Crystal	Symmetry	System	Theory	Remark	Result	experiment
SrCoF$_{6}$	R-3m	+2.25% axial strain in the [1-100] direction	DFT (PBEsol)	doubtful; without LO-TO splitting	highest phonon wavenumber at q = 0 (without LO–TO splitting) 615 cm⁻¹	-
BAl$_{4}$As$_{5}$	I-4	-	DD-RSH-CAM	-	calculated band-gap energy 2.0 eV	-
Pt$_{3}$Ni$_{2}$Cu	P4/mmm	-	DFT (PBEsol)	-	density 16.33 g cm⁻³; mean nearest-neighbour distance 2.603 Å; lattice constant a 2.698 Å; unit-cell edge length c 10.70 Å; average distance from the Cu site to its 12 nearest neighbors 2.660 Å	-
MgFe$_{2}$O$_{3}$	C2/m	at 4.5 GPa	r2SCAN meta-GGA	not the ground state	first-shell Fe bond distance (max.) 2.143 Å; ΔV/V$_{0}$ -2.438 %	-
ZrNi$_{2}$P$_{2}$	I4/mmm	under biaxial strain of +0.5% in the (100) plane	DFT (PBEsol)	-	lowest optical phonon frequency at Γ (imaginary shown as negative) 155.0 cm⁻¹	-
Co3InC	Pm-3m	-	SOGGA	-	density of states within about 0.4 eV of the Fermi energy 0.871 states/eV per atom	-
SnSi$_{6}$C$_{2}$Ge$_{5}$	R3m	-	DFT (PBEsol)	-	ΔH$_{f}$ 0.3 eV per atom	-
ordered BaTe$_{0.25}$Se$_{0.75}$	R-3m	-	r2SCAN meta-GGA	-	harmonic mean of the directional hole effective masses 0.677 mₑ	-
BeZn$_{2}$Se$_{3}$	P3m1	at 1 GPa	r2SCAN meta-GGA	without LO-TO splitting	highest phonon wavenumber at q = 0 (without LO–TO splitting) 526 cm⁻¹	BeZn2Se3 (alloy, F-43m) at ambient pressure: highest zone-centre phonon = 466 cm⁻¹ (Raman backscattering)
AgCu8	I4/mmm	+1.6% biaxial strain in the (001) plane	HSEsol	-	volume 12 Å3/atom	-
ScRhPt₂	P4/mmm	-	DFT-LDA	-	ΔH$_{f}$ -1.0 eV per atom	-
ordered AlP$_{0.5}$Sb$_{0.5}$	P3m1	-3% axial strain in the [11-20] direction	HSE06 hybrid DFT	-	calculated direct band gap 0.780 eV	-